{"formula": "tetragonal Zr2Ga", "sg": "I4/mcm", "measured": "volume 20.39 Å³/atom (diffraction)", "xc": "vdW-DF2", "volume [Å³/atom]": 21.7}
{"formula": "Tl2Ba2CaCu2O8", "sg": "I4/mmm", "measured": "volume 14.52 Å³/atom (diffraction)", "xc": "r2SCAN+rVV10", "volume [Å³/atom]": 14.6}
{"formula": "rutile-type FeF2", "measured": "volume 12.16 Å³/atom (diffraction)", "xc": "BEEF-vdW", "volume [Å³/atom]": 12.9}
{"formula": "cubic spinel CdCr2O4", "measured": "volume 11.34 Å³/atom (diffraction)", "xc": "PBE+U", "volume [Å³/atom]": 11.8}
{"formula": "cubic Laves phase YbAl2", "xc": "hybrid DFT (HSE06)", "volume [Å³/atom]": 21.1}
{"formula": "orthorhombic CaZrO3", "measured": "volume 12.87 Å³/atom (diffraction)", "xc": "r2SCANh", "volume [Å³/atom]": 12.8}
{"formula": "ZnGa2O4 spinel", "xc": "hybrid DFT (HSE06)", "volume [Å³/atom]": 10.3}
{"formula": "CaZn2", "sg": "Imma", "xc": "LAK", "volume [Å³/atom]": 21.6}
{"formula": "rhombohedral Ni3TeO6", "sg": "R3", "measured": "volume 10.34 Å³/atom (diffraction)", "xc": "vdW-DF-cx", "volume [Å³/atom]": 10.3}
{"formula": "tetragonal CsAg5Te3", "sg": "P42/mnm", "measured": "volume 27.51 Å³/atom (diffraction)", "xc": "r2SCAN0", "volume [Å³/atom]": 28.2}
{"formula": "Cs2SO4", "sg": "Pnma", "measured": "volume 20.00 Å³/atom (diffraction)", "xc": "AM05", "volume [Å³/atom]": 20.9}
{"formula": "TmPt3", "sg": "Pm-3m", "measured": "volume 16.48 Å³/atom (diffraction)", "xc": "MS2", "volume [Å³/atom]": 16.2}
{"formula": "cubic Au2HfAl", "sg": "Fm-3m", "xc": "PBE+D3", "volume [Å³/atom]": 17.6}
{"formula": "triclinic CsCuS6", "sg": "P-1", "measured": "volume 25.24 Å³/atom (diffraction)", "xc": "BEEF-vdW", "volume [Å³/atom]": 28.8}
{"formula": "monoclinic KB3O5", "sg": "P21/c", "xc": "B3LYP", "volume [Å³/atom]": 12.6}
{"formula": "L12 FeNi3", "sg": "Pm-3m", "measured": "volume 11.14 Å³/atom (diffraction)", "xc": "BLYP", "volume [Å³/atom]": 11.7}